DFT results

r²SCAN run on Mn2SnS4 [Cmmm], N substituting for S (5-fold site), 1 in 16 finished: lattice parameter a = 7.233 Å, cell length b = 10.34 Å, cell length c = 3.643 Å, average distance from the dopant site to its 5 nearest neighbors = 2.153 Å, relative change in mean atomic volume = -3.220 %
r²SCAN run on Nb2Pd9Sb [P4/mmm], neutral C interstitial, 24-atom cell finished: maximum atomic displacement in the host lattice = 0.254 Å
r²SCAN run on Ca3AsClBr2 [P4/mmm], neutral As-on-Cl antisite, 28-atom cell finished: net spin magnetic moment per cell = 1.997 Bohr magnetons
BEEF-vdW run on Zr2FeIn, (110) film, about 9 Å thick (on the ordered crystal's own axes), with Sn for the outermost In finished: workfunction = 4.1 eV
r2SCAN+rVV10 run on chalcopyrite cadmium germanium diphosphide [I-42d, #122], substitutional Pd impurity at the Ge site, 10% Pd finished: calculated widest gap in the density of states around EF = 0.743 eV, calculated energy separation between the highest filled and lowest empty states = 0.000 eV [measured: undoped CdGeP2 (I-42d): band gap = 1.8 eV]
GGA-PBEsol run on tetragonal Fe9CoPt2 [P4/mmm, #123], substitutional Ag impurity at the Fe site (site 3 of 4), 1 in 18 finished: mean density of states in a window of roughly ±0.4 eV centred on EF = 0.809 states/eV per atom, near-EF spin polarization = -37.37 %, net spin magnetic moment per cell = 50.29 Bohr magnetons, largest atomic spin magnetic moment = 2.908 Bohr magnetons
HSEsol run on tetragonal TiNb2Ru3 [P4/mmm, #123], substitutional Ta impurity at the Ti site, 1 in 4 finished: mean density of states in a window of roughly ±0.4 eV centred on EF = 0.724 states/eV per atom
r²SCAN run on Pt4S3Se5, substitutional N impurity at the Se site (site 4 of 5) in a sheet, 10% N (remark: doubtful) finished: workfunction = 5.3 eV